According to r2SCAN0, Mg2HfGeO6 [R3] (on the lattice of Mg2TiGeO6) has a calculated minimum direct band gap of 7.781 eV. At the PET-OMAD-S+D3(BJ) (machine-learned potential) level, Li2S [Fm-3m, #225] (fixed Li2Se cell) shows an incompressibility of 26 GPa. Measurements on unstrained Li2S (Fm-3m) find a bulk modulus of 41 GPa. At the r2SCAN level, Ta2NbV3N6 [P-6, #174] ((0001) in-plane biaxial strain of +1%) shows an a of 5.119 Å, a cell parameter along the c axis of 5.636 Å, a density of 8.980 g/cm³, an average nearest-neighbor distance of 1.994 Å, a shortest Ta–X distance (X in the first shell) of 2.136 Å and a largest Ta–ligand distance in the first coordination shell of 2.143 Å. At the GFN1-xTB (tight binding) level, B20 CoSi [P213] (-3% biaxial strain in the (001) plane, other dimensions held) shows a lowest optical-branch frequency at the BZ center (negative for an imaginary mode) of 178.7 cm-1. At the PBE level, LaFe3In6 [Pmmn, #59] shows a largest local spin magnetic moment μ_spin of 2.270 μ_B. According to MACE-MPA-0 (machine-learned potential), Ge2Si [I-4m2] (-1% biaxial strain in the (001) plane) has an elastic strain energy of 1.676 meV atom⁻¹ and an average in-plane stress (tensile positive) of -1.215 GPa. According to PBEsol, LiBeSb [P63mc, #186] has a lowest optical-branch frequency at the BZ center (negative for an imaginary mode) of 93.76 cm-1. According to PBE, In5AlP6 [Pm, #6] ((001) in-plane biaxial strain of +2%) has a calculated band gap of 0.57 eV. At the PET-OMat-S (machine-learned potential) level, CsRbSn2Cl6 [P4/mmm, #123] (remark: without LO-TO splitting) shows a highest Γ-point phonon frequency of 224 cm-1. According to PBEsol, PdNiGeSi [Pm, #6] has an a of 5.471 Å, a unit-cell parameter b of 3.437 Å, a cell parameter along the c axis of 5.914 Å, a density of 7.939 g/cm³, an average nearest-neighbor distance of 2.369 Å and a ∠(a, c) of the conventional cell of 90.29 degrees. According to PBEsol, SrPbRu2O6 [I-42m, #121] ((110) in-plane biaxial strain of +2%, no out-of-plane cell relaxation) has a density of electronic states g(E) within roughly 0.2 eV on either side of the Fermi level of 0.529 states/eV per atom, a spin polarization around the Fermi energy of -25.86 %, a largest local spin magnetic moment μ_spin of 0.895 μ_B, an elastic strain energy of 11.88 meV atom⁻¹ and an average in-plane stress (tensile positive) of 7.846 GPa. At the PBEsol level, In3GaP4 [Pmm2, #25] ((001) in-plane biaxial strain of +3%) shows a largest In–ligand distance in the first coordination shell of 2.585 Å and an out-of-plane strain ε⊥ for the (001) orientation of -3.271 %. At the PBE+D3(BJ) level, KYScTaO6 [P4mm, #99] (remark: doubtful) shows a harmonic mean of the directional hole effective masses of 1.820 m0. According to PBEsol, InMnO3 [P63/mmc, #194] ((0001) in-plane biaxial strain of -2.4%) (remark: not the ground state) has a density of electronic states g(E) within roughly 0.2 eV on either side of the Fermi level of 0.152 states/eV per atom, a spin polarization around the Fermi energy of -29.56 %, a largest local spin magnetic moment μ_spin of 3.245 μ_B, an elastic strain energy of 14.11 meV atom⁻¹ and an average in-plane stress (tensile positive) of -7.985 GPa. As measured, InMnO3 (P63cm) has an ordered moment of 3.25 μB (for Mn, at 1.5 K, by neutron diffraction, on a powder). According to MACE-MPA-0 (machine-learned potential), GeTiO3 [Amm2, #38] has a cell volume per atom of 12.5 Å3/atom. At the PBE level, InGaAl2N4 [P-42m, #111] shows a static εr of 10.4. At the RPBE level, C14 TiFe2 ((0001) in-plane biaxial strain of -0.8%) (remark: doubtful) shows a total magnetic moment per atom of 0.95 Bohr magnetons per atom. At the PET-OMat-S (machine-learned potential) level, Rb4PtPdF12 [R-3m, #166] ((0001) in-plane biaxial strain of -1.6%) shows an elastic strain energy of 0.822 meV atom⁻¹ and an average in-plane stress (tensile positive) of -0.454 GPa. At the r2SCAN level, TiNbN2 [P4/mmm, #123] ((110) in-plane biaxial strain of +2.4%) shows a density of electronic states g(E) within roughly 0.2 eV on either side of the Fermi level of 0.497 states/eV per atom, a mean Fermi velocity ⟨vF⟩ of 7.186 10⁵ m/s, an elastic strain energy of 24.87 meV atom⁻¹ and an average in-plane stress (tensile positive) of 15.49 GPa. According to PET-OMAD-S (machine-learned potential), Na2PtO2 [Immm, #71] ((001) in-plane biaxial strain of +1.2%) has a lowest optical-branch frequency at the BZ center (negative for an imaginary mode) of 126.2 cm-1. According to PBEsol, Sr2TiSnO6 [I4/m, #87] has a calculated band gap of 2.82 eV. According to PBEsol, SnGe2 [P3m1, #156] has an a of 4.225 Å, a cell parameter along the c axis of 10.37 Å, a density of 5.470 g/cm³, an average nearest-neighbor distance of 2.551 Å and a smallest separation between any tin atom and another atom of 2.612 Å. According to PET-MAD-S 1.6 (machine-learned potential), AgCuIn2Se2S2 [P-4, #81] ((100) in-plane biaxial strain of +0.8%) has an elastic strain energy of 0.540 meV atom⁻¹ and an average in-plane stress (tensile positive) of 0.400 GPa. According to PBEsol, Y4As2Se3 [P-6m2, #187] has an a of 8.463 Å, a cell parameter along the c axis of 3.862 Å, a density of 5.147 g/cm³ and an average nearest-neighbor distance of 2.800 Å. At the WC level, GaB3P4 [P-43m, #215] shows a modulus of rigidity (Hill average) of 108.2 GPa, a polycrystalline Young's modulus (Hill) of 258.0 GPa, a single-crystal elastic constant C11 of 257.1 GPa, a single-crystal elastic constant C12 of 80.66 GPa and a single-crystal elastic constant C44 of 124.1 GPa. According to HSE06@PBE, MgCd2ZnSe4 [I-4, #82] ((001) in-plane biaxial strain of +1.2%) has a calculated minimum direct band gap of 1.862 eV. According to GW (G₀W₀@PBEsol), BAlN2 [P3m1, #156] has a calculated minimum direct band gap of 6.618 eV. At the PBE+D3(BJ) level, KPb2PCl2 [P-6m2, #187] shows a harmonic mean of the directional hole effective masses of 0.627 m0, a modulus of rigidity (Hill average) of 15.20 GPa, a polycrystalline Young's modulus (Hill) of 39.70 GPa, a single-crystal elastic constant C11 of 47.48 GPa and a single-crystal elastic constant C12 of 27.40 GPa. According to PBE, TiV2NbO8 [Cmm2, #35] has an a of 6.565 Å, a unit-cell parameter b of 6.615 Å, a cell parameter along the c axis of 5.932 Å, a density of 4.778 g/cm³ and an average nearest-neighbor distance of 1.920 Å. At the HSE06 level, PbSiS3 [R3c, #161] (+2% uniaxial strain parallel to [0001]) shows a calculated minimum direct band gap of 2.174 eV. According to r2SCAN+D3(BJ), InGaPBi [P3m1, #156] (remark: doubtful) has a density of electronic states g(E) within roughly 0.2 eV on either side of the Fermi level of 0.224 states/eV per atom. At the PBE level, HfNbN2 [P-6m2] (on the lattice of TiNbN2) shows a density of electronic states g(E) within roughly 0.2 eV on either side of the Fermi level of 0.336 states/eV per atom and a mean Fermi velocity ⟨vF⟩ of 3.888 10⁵ m/s.